Computed values

Crystal, Space group, Case, Method, Result, experiment
Al2 Ni6 Y3, Im-3m, -, r2SCAN, net magnetization 0.00 μ_B/atom, -
C1 Ga1 Sm3 (100) surface, Pnma, -, r2SCAN, specific surface energy 1.06 J/m², -
MgGeAs2, I-42d, -, r2SCAN+rVV10, hydrogenic donor binding energy 10.4 meV; hydrogenic donor radius 57.9 Å; total (electronic + ionic) dielectric constant ε_0 for screening of a point charge 12.0, -
Ca1 Li4 P2, R-3m, -, r2SCAN, energy cost of the most favourable interchange of two atoms of different species 1.29 eV, -
Li8NbO6, P-1, -, r2SCAN+rVV10, net magnetization 0.00 μ_B/atom, -
Nb3 O1, R-3c, -, r2SCAN, atomic volume 14.9 Å^3/atom, -
Ag16 O48 Pd1 Ta15, R-3, -, r2SCAN, atomic volume 12.0 Å^3/atom, -
Ag1 Sc1 Se2, P-3m1, -, r2SCAN, net magnetization 0.00 μ_B/atom, -
F6 Pd1 Tl1, P-1, -, r2SCAN+rVV10, particle elongation (Gibbs–Wulff construction) 1.2; equilibrium morphology flatness 1.11; area fraction of the dominant facet family in the Wulff shape 21 %; area-weighted mean surface energy from the Wulff construction 0.52 J/m²; energy of formation of a 5 nm nanocrystal -1.667 eV/atom, -
ZnWO4 (zinc tungstate), P2/c, -, r2SCAN+U+rVV10, atomic volume 10.8 Å^3/atom, "volume 11.07 Å³/atom (293 K, diffraction)"
Ti8O13, R-3, -, HSE06, calculated min. direct gap 0.64 eV, -
CuSCN, P63mc, Ge on S's site, "the study of a defect (r2SCAN, against HSE06's band edges)", "formation energy of the defect with the Fermi level at mid-gap, under growth conditions that favour it 3.17 eV", -